First-principles data

AsTaO4 (Pc) | PBEsol | volume 12.7 Å³/atom
LaNiBN (P4/nmm) | PBEsol | volume 12.6 Å³/atom [measured: volume = 13.29 Å³/atom (diffraction)]
In₂AlAsN₂ (Cm) | PET-MAD-S 1.6 (machine-learned potential) | volume 16.9 Å³/atom
SnGe (P63mc) | r2SCAN | volume 28.7 Å³/atom
MoReS₄ (Pmma) | optB88-vdW | volume 18.2 Å³/atom
CaSn₃Se₃S (Pm3̄m) | PBEsol | volume 25.5 Å³/atom
PbSi₂CGe₂ (Cm) | PBEsol | volume 19.8 Å³/atom
B1 NaF | PBEsol | volume 12.4 Å³/atom [measured: volume = 12.49 Å³/atom (341 K, diffraction)]
RbAsO₂ (Pbcm) | MACE-MPA-0+D3(BJ) (machine-learned potential) | volume 19.6 Å³/atom [measured: volume = 19.13 Å³/atom (diffraction)]
Cd₄S₃Se (Amm2) | PBE | volume 26.9 Å³/atom
RuMnO₄ (Cmmm) | MACE-MPA-0 (machine-learned potential) | volume 11.0 Å³/atom
In₂Ga₂P₃As (Cm) | GFN1-xTB (tight binding) | volume 24.2 Å³/atom